First-principles data

At the PET-OMAD-S (machine-learned potential) level, GeSi3C3Sn (P3m1) (-1.5% biaxial strain in the (0001) plane) shows a volume per atom of 13.6 Å³/atom.
According to PBEsol, In4AsSb3 (P-43m) (on the lattice of Ga4AsSb3) (remark: without LO-TO splitting) has a highest-frequency Γ mode without LO–TO splitting of 263 1/cm.
At the PBEsol level, ordered Sn0.25Si0.75O2 (No. 12) (pressurized to 6 GPa) shows a distance from Sn to its farthest first-shell neighbor of 2.019 Å and a relative volume variation of -2.170 %.
According to PBE, ordered CuIn0.5Al0.5O2 (No. 10) (remark: without LO-TO splitting) has a highest-frequency Γ mode without LO–TO splitting of 676 1/cm.
At the MACE-MPA-0 (machine-learned potential) level, TaK2SbO6 (No. 123) (remark: without LO-TO splitting) shows a highest-frequency Γ mode without LO–TO splitting of 771 1/cm.
At the PET-OMat-S (machine-learned potential) level, NbSiP (No. 129) shows a volume per atom of 15.3 Å³/atom.
At the PBEsol level, Ti3C2Ge MAX phase (biaxially strained by +1.5% in the (0001) plane) (remark: without LO-TO splitting) shows a highest-frequency Γ mode without LO–TO splitting of 664 1/cm. In experiments on unstrained Ti3C2Ge (P63/mmc), the highest zone-centre phonon is 664 cm⁻¹ (highest Raman-active mode, A1g, Raman spectroscopy).
According to LDA (VWN), ordered Hf0.2Ti0.8Se2 (No. 164) (pressurized to 3 GPa) has a calculated E_gap of 0.00 eV.
According to PBE, GaP (R-3m) (-1.5% biaxial strain in the (0001) plane) has a ΔE vs. the undeformed cell of 5.137 meV atom⁻¹ and a ⟨σ∥⟩ (tension positive) of -2.689 GPa.
According to PBEsol, ZnIn2Se4 (Fd-3m) (on the lattice of ZnIn2S4) has a calculated smallest direct gap of 1.098 eV. Measurements on unstrained ZnIn2Se4 (alloy, I-42m) find a smallest direct gap of 1.82 eV.
At the PBEsol level, AlAuCdO4 (No. 160) shows a ρ of 7.679 g/cc, a ⟨dNN⟩ of 2.005 Å, a unit cell dimension a of 3.376 Å, a c-axis lattice parameter of 26.31 Å and a ⟨d⟩ from the Cd site to its 4 NNs of 2.168 Å.
According to PBEsol, AlGaInN3 (No. 156) has a formation enthalpy of -0.63 eV/atom.
At the rVV10 level, MgGe3Zn2O6 (No. 156) (using the MgSn3Zn2O6 cell parameters) (remark: doubtful) shows a hole eff. mass (directional harmonic avg.) of 1.808 m₀.
According to PBE, AuK2As (No. 63) (+2% (001) biaxial strain, out-of-plane dimension fixed) has a hole eff. mass (directional harmonic avg.) of 1.389 m₀, a ΔE vs. the undeformed cell of 4.165 meV atom⁻¹ and a ⟨σ∥⟩ (tension positive) of 1.030 GPa.
According to revTPSS, Ca4CsAsO3 (No. 187) (remark: doubtful: it includes the strain energy of another functional's geometry) has a formation enthalpy of -1.90 eV/atom.
At the vdW-DF level, Cu3BrI2 (No. 9) shows a hole eff. mass (directional harmonic avg.) of 0.596 m₀, a Voigt–Reuss–Hill shear modulus of 7.05 GPa, a modulus of elasticity (Hill average) of 19.93 GPa, a highest Γ-point phonon frequency of the simulation cell of 149.2 1/cm and a total energy with respect to the Imm2-ordered phase of -0.207 meV atom⁻¹.
At the PBE level, ZrMgO3 (No. 161) shows a ρ of 4.618 g/cc, a ⟨dNN⟩ of 2.051 Å, a unit cell dimension a of 5.325 Å, a c-axis lattice parameter of 14.37 Å and a ⟨d⟩ from the Zr site to its 6 NNs of 2.129 Å.
At the PBEsol level, an isolated sheet of LaTe3 (using the ThTe3 cell parameters) shows a work function of 5.49 eV.
At the r2SCAN level, Ti4CN3 (No. 221) (pressurized to 7.5 GPa) (remark: without LO-TO splitting) shows a highest-frequency Γ mode without LO–TO splitting of 640 1/cm.
At the PBEsol level, a sheet of PtSSe (-0.8% biaxial strain in its plane) shows a calculated E_gap of 1.52 eV.
At the PBE+D3(BJ) level, ordered In0.75Ga0.25Se0.75S0.25 (No. 156) (biaxially strained by -1.5% in the (0001) plane) shows a calculated E_gap of 0.78 eV.
According to PBEsol, In3P2As (No. 119) (biaxially strained by -1.6% in the (100) plane) has a ΔE vs. the undeformed cell of 5.137 meV atom⁻¹ and a ⟨σ∥⟩ (tension positive) of -1.971 GPa.
At the PET-OMat-S (machine-learned potential) level, T2-MgAl2C2 (P-3m1) (-2.4% biaxial strain in the (11-20) plane) shows a volume per atom of 11.1 Å³/atom. Experiment gives unstrained MgAl2C2 (P-3m1) a volume of 11.49 Å³/atom (298 K, diffraction).
At the PBE+U level, GdCo2Ni2B (Cmm2) shows a formation enthalpy of -0.35 eV/atom.